PBE+U predicts that Rb5Co2FeO6 [I-42d] has a volume of 20 Å³ per atom.

PET-MAD-S 1.6 (machine-learned potential) gives PtGe4 [Ccce] a volume of 18 Å³ per atom.

PET-MAD-S 1.6 (machine-learned potential) predicts that Tl2Ga2S3Se [Pm] has a volume of 24 Å³ per atom.

SevenNet-0 (machine-learned potential) predicts that MgCo3O4 [Pmm2] (at 10 GPa) (remark: doubtful: it relaxed to a cell whose proportions differ from the given one's by over 8%) has a volume of 11 Å³ per atom.

PET-OMat-S (machine-learned potential) gives Ge2Sc2Te5 [Cm] a volume of 30 Å³ per atom.

GGA-PBEsol gives NbWHf2O8 [Pm] a volume of 12 Å³ per atom.

GGA-PBE predicts that L12 Pd3Sn [Pm-3m] (+0.5% axial strain in the [111] direction) has a volume of 17 Å³ per atom. In experiments on unstrained Pd3Sn (Pm-3m), the volume is 15.61 Å³/atom (diffraction).

GGA-PBEsol gives Zr2WAlN4 [Cm] a volume of 11 Å³ per atom.

MACE-MPA-0 (machine-learned potential) gives CsW2O6 [Fd-3m] (+1% biaxial strain in the (001) plane) a volume of 16 Å³ per atom.

PET-OMat-S (machine-learned potential) gives SiO2 [Pna21] (+2.4% uniaxial strain along [010]) a volume of 16 Å³ per atom. Measurements on unstrained SiO2 (P3121) find a volume of 12.58 Å³/atom (diffraction).

MACE-MPA-0 (machine-learned potential) gives Sn6C5Ge [P31m] a volume of 18 Å³ per atom.

MACE-MPA-0 (machine-learned potential) gives Au5Cu3Sn8 [C2/m] a volume of 22 Å³ per atom.